{"compound": "MgCd3S4", "space_group": "R-3m", "method": "PBEsol", "heat of formation [eV atom⁻¹]": -0.77}
{"compound": "Ba2Bi2O5", "space_group": "P21/c", "method": "optB88-vdW", "calculated energy gap [eV]": 1.94}
{"compound": "Ti3Ag3Pd2", "space_group": "R-3m", "method": "SevenNet-l3i5 (machine-learned potential)", "Hill-averaged shear modulus GH [GPa]": 34.81, "isotropic Young's modulus in the Voigt–Reuss–Hill (VRH) scheme [GPa]": 96.17, "C11 [GPa]": 206.3, "C12 [GPa]": 125.5, "C13 [GPa]": 86.37, "C33 [GPa]": 208.9}
{"compound": "O3-sodium cobalt oxide", "space_group": "No. 166", "method": "r2SCAN", "calculated energy gap [eV]": 1.72}
{"compound": "Nb2Co4Al3", "space_group": "P-3m1", "method": "r2SCAN", "calculated energy gap [eV]": 0.00}
{"compound": "intermetallic Pd8Al", "space_group": "No. 139", "method": "PET-OMat-S (machine-learned potential)", "heat of formation [eV atom⁻¹]": -0.31}
{"compound": "Sr3Ta2O8", "space_group": "R-3m", "system": "-2% uniaxial strain along [1-100]", "method": "HSE06@PBE", "remark": "doubtful: the cells may differ in a second way, such as a distortion that only some of them made, so their differences needn't come from the stated change", "calculated direct band gap [eV]": 5.746}
{"compound": "ScCr2AlO6", "space_group": "R3", "system": "+1.6% uniaxial strain along [0001]", "method": "LDA+U", "magnetization M [μ_B/atom]": 0.60}
{"compound": "intermetallic WNi2", "space_group": "No. 139", "system": "on the lattice of NbNi2", "method": "HSE06", "C13 [GPa]": 133.3, "C33 [GPa]": 424.6, "C44 [GPa]": 88.53, "Poisson's ratio (Hill)": 0.335}
{"compound": "AlAgF6 (aluminum silver fluoride)", "space_group": "No. 148", "method": "WC", "remark": "doubtful: a missing or small moment may come from starting with too little spin, or none", "density of states within about 0.2 eV of the Fermi energy [states/eV per atom]": 1.315}
{"compound": "rutile-type zirconia", "method": "r2SCAN", "volume [Å³/atom]": 12.9, "expt.": "ZrO2 (P21/c): volume 11.73 Å³/atom (298 K, diffraction)"}
{"compound": "ZnSiPSb", "space_group": "No. 9", "system": "on the lattice of ZnSiPAs", "method": "DSH", "calculated energy gap [eV]": 1.02}
{"compound": "KLiTlBi", "space_group": "R3m", "method": "PBEsol+D3(BJ)", "remark": "doubtful: it relaxed to a cell whose proportions differ from the given one's by over 8%", "K0 [GPa]": 22}
{"compound": "RbFeF6 (rubidium iron fluoride)", "space_group": "No. 166", "system": "spins up-up-down", "method": "HSE06", "magnetization M [μ_B/atom]": 0.12}
{"compound": "ScHf3C2O2", "space_group": "No. 156", "method": "r2SCAN", "volume [Å³/atom]": 12.2}
{"compound": "intermetallic Ni5Al6", "space_group": "No. 71", "method": "PET-OMat-S (machine-learned potential)", "K0 [GPa]": 141}